Computed values

DFT-r2SCAN predicts that Cu4Sn in I4/m (-0.8% biaxial strain in the (001) plane) has a cell volume per atom of 13 A^3/atom.

SCAN+rVV10 predicts that Bi₂GeSTl₄ in No. 121 has a DOS within ~0.2 eV of EF of 0.176 states/eV per atom.

HISS predicts that F₂Fe₂OPb₂S₂ in No. 139 (pressurized to 2 GPa) has a largest single-site spin moment (m_max) of 3.497 μ_B.

AM05 predicts that rubidium tetrachlorozincate in No. 139 has a shear modulus (VRH average) of 9.66 GPa, a Young's modulus (Voigt–Reuss–Hill average) of 24.99 GPa, a single-crystal elastic constant C11 of 39.67 GPa, a single-crystal elastic constant C12 of 7.65 GPa and a single-crystal elastic constant C13 of 12.36 GPa.

r²SCAN0 gives polar orthorhombic hafnium oxide in No. 29 ((001) in-plane biaxial strain of -3%) a theoretical minimum vertical band gap of 7.185 eV. When unstrained HfO2 (monoclinic, P21/c) is measured, the smallest direct gap is 5.61 eV (powder, 300 K, diffuse reflectance).

DFT-r2SCAN predicts that MgCa2F6 in P-31m (-3% uniaxial strain along [0001]) has a static k value of 7.

DFT-r2SCAN predicts that V2GaC in R-3m has a ρ0λ within the basal plane of 12.08 10⁻¹⁶ Ω m², a ρ0λ along c of 11.27 10⁻¹⁶ Ω m² and an energy relative to the R3m phase of 62.85 meV per atom.

vdW-DF-cx+SOC predicts that Fe₇Mn in No. 225 has a DOS within ~0.2 eV of EF of 1.353 states/eV per atom, a largest single-site spin moment (m_max) of 2.999 μ_B and a magnitude of the largest atomic orbital magnetic moment of 0.068 μ_B.